Computed values

Within MACE-MPA-0 (machine-learned potential), Ga₄B₂As₃Sb₃ (space group P3m1) (+1.5% biaxial strain in the (0001) plane) is found to have an E_strained − E_unstrained of 2.992 meV atom⁻¹ and a half-trace of the in-plane stress tensor (compression negative) of 1.394 GPa.
copper(I) arsenide (Cu₃As) (space group Pm3̄m) was studied in optB88-vdW, where its volume per atom equals 24.5 A^3/atom. Experimentally, Cu3As (P-3c1) has a volume of 13.48 Å³/atom (diffraction).
ordered FeSn₀.₅Ge₀.₅ (space group P4/mmm) was studied in vdW-DF3-opt1, where its calculated VBM–CBM gap equals 0.00 eV.
ordered HfTiGe₀.₅Si₀.₅ (space group P4mm) was studied in HSE06, where its ΔHf equals -0.77 eV atom⁻¹.